Simulation summary

At the PBEsol level, ScGaCO in R-3m shows an average volume per atom of 12 A^3/atom.
At the HSE06 level, Co2Ni2AsP in No. 74 (remark: doubtful: the cell and its end members may not have kept one structure) shows a formation energy referenced to the P4/nmm phases of CoNiP and CoNiAs of 12.58 meV atom⁻¹.
According to r²SCAN, YCd intermetallic in No. 166 has an a-axis length of 5.283 Å, a c lattice constant of 6.472 Å, a volumetric mass density of 6.412 g/cm3, a mean nearest-neighbor separation of 3.235 Å and an average distance from Y to its 8 nearest neighbors of 3.235 Å.
According to LDA, TiWSSe3 in P3m1 has a heat of formation of -0.9 eV atom⁻¹.
At the PBEsol level, Fe5Al2 in R-3m shows an elastic constant C13 of 80.57 GPa, an elastic constant C33 of 384.6 GPa, an elastic constant C44 of 73.22 GPa, a largest local magnetic moment (spin contribution) of 2.360 μB, a νH of 0.301 and a longitudinal wave velocity of the polycrystalline aggregate of 6.518 km s⁻¹.
According to PBEsol, Zr3N2 in R-3m (at 4.5 GPa) (remark: without LO-TO splitting) has a highest Γ-point phonon frequency of 511 1/cm.
At the r2SCAN+SOC level, Cd2HgZn3S6 (cadmium mercury zinc sulfide) in No. 156 shows an average volume per atom of 22 A^3/atom.
According to RS-DDH, thorianite (thorium dioxide) (-2.25% [111] uniaxial strain) has a computed minimum direct energy gap of 6.670 eV. As measured, unstrained ThO2 (Fm-3m) has an optical gap of 6.0 eV (approximate value).
At the DD-r2SCANH level, rhombohedral boron monosulfide shows a computed minimum direct energy gap of 4.473 eV.
According to MACE-MPA-0 (machine-learned potential), scheelite-type calcium molybdate ((110) in-plane biaxial strain of -0.5%) (remark: without LO-TO splitting) has a highest Γ-point phonon frequency of 836 1/cm. In experiments on unstrained CaMoO4 (I41/a), the highest zone-centre phonon is 879 cm⁻¹ (spontaneous Raman).
According to PBEsol, PdAu2In intermetallic in No. 123 has an elastic constant C13 of 144.8 GPa, an elastic constant C33 of 183.1 GPa, an elastic constant C44 of 43.59 GPa, a νH of 0.407, a longitudinal wave velocity of the polycrystalline aggregate of 3.629 km s⁻¹ and a transverse sound velocity vt of the polycrystalline aggregate of 1.440 km s⁻¹.
At the r²SCAN level, K2Li2SSe in No. 99 shows an average volume per atom of 23 A^3/atom.
According to MACE-MPA-0 (machine-learned potential), Ga3Al2P2Sb3 in No. 160 (remark: without LO-TO splitting) has a highest Γ-point phonon frequency of 357 1/cm.
At the LDA level, AgGaGeO4 in No. 82 shows a computed VBM–CBM gap of 1.0 eV.
At the PBEsol level, NbMoPd intermetallic in No. 129 (remark: without LO-TO splitting) shows a highest Γ-point phonon frequency of 264 1/cm.
At the HSE06+D3 level, TeAsCl in No. 186 (-2.4% [1-100] uniaxial strain) shows an average volume per atom of 26 A^3/atom.
According to HSE06, Si2CGe in P3m1 has a heat of formation of 0.4 eV atom⁻¹.
According to LDA (VWN), BaSrMg4Au2Ag2 in No. 38 has a near-Fermi-level density of states (DOS, window half-width ≈ 0.4 eV) of 0.529 states/eV per atom.
According to LMBJ, Hg2SiSe2S2 in No. 1 has an effective mass of electrons of 0.26 m0.
According to PBEsol on HSE06 bands + spin-orbit coupling, wurtzite boron phosphide in No. 186 ((0001) in-plane biaxial strain of -1%) (remark: doubtful) has an isotropically averaged electron mobility μe at 300 K of 3619 cm2/V·s, a μn (∥ strain plane, avg., 300 K) of 2895 cm2/V·s, an electron drift mobility at 300 K, perpendicular to the strain plane of 5068 cm2/V·s, a hole mobility μh at 300 K (averaged over directions) of 2007 cm2/V·s and a hole mobility at 300 K averaged over directions in the strained plane of 2176 cm2/V·s. As measured, unstrained BP (F-43m) has an electron mobility of 120 cm²/(V s) (300 K, drift mobility, purest material). As measured, unstrained BP (sphalerite, low-temperature, F-43m) has a hole mobility of 70 cm²/(V s) (298 K).
At the rVV10 level, VAsO5 (vanadyl arsenate) in No. 129 shows a heat of formation of -1.8 eV atom⁻¹.
At the vdW-DF3-opt1 level, Ir4Se3SF4 in No. 160 shows an effective mass of electrons of 1.12 m0.
At the PBEsol level, BaSrLi4 intermetallic in No. 71 shows an average volume per atom of 34 A^3/atom.
At the PBEsol level, MgB2GeO6 in No. 148 shows an orientationally averaged effective hole mass (harmonic average) of 1.409 m0, a G_Hill of 98.18 GPa, an E_VRH of 244.0 GPa, an elastic constant C11 of 387.9 GPa and an elastic constant C12 of 108.7 GPa.
According to MACE-MPA-0 (machine-learned potential), SnSbAsO6 in No. 149 has an elastic constant C44 of 27.78 GPa, a νH of 0.330, a longitudinal wave velocity of the polycrystalline aggregate of 5.450 km s⁻¹, a transverse sound velocity vt of the polycrystalline aggregate of 2.744 km s⁻¹ and an elastic-constant Debye temperature TD of 380.8 K.
At the r²SCAN level, Ti3Cu2Pd in P4/mmm (on the lattice of Ti3Ir2Pd) shows a computed VBM–CBM gap of 0.0 eV.
According to PBEsol, BaMg2Ge2 (barium magnesium germanide) in No. 139 has a c-axis resistivity–mean free path product of 29.15 10⁻¹⁶ Ω m².
At the PBEsol level, In8P5Sb3 in Pm shows a lowest optical-branch frequency at the BZ center (negative for an imaginary mode) of 24.03 1/cm.
According to HSE12s, PbTiO3 in R3m has an average volume per atom of 12 A^3/atom. As measured, PbTiO3 (P4mm) has a volume of 12.62 Å³/atom (298 K, diffraction).
At the WC+SOC level, HfTiAl2 in P4/mmm shows a computed VBM–CBM gap of 0.0 eV.
According to HSE06, Y2ZnAl intermetallic in No. 44 (remark: doubtful: it includes the strain energy of another functional's geometry) has a heat of formation of -0.4 eV atom⁻¹.
At the LDA level, La2CdCu intermetallic in No. 38 shows a heat of formation of -0.1 eV atom⁻¹.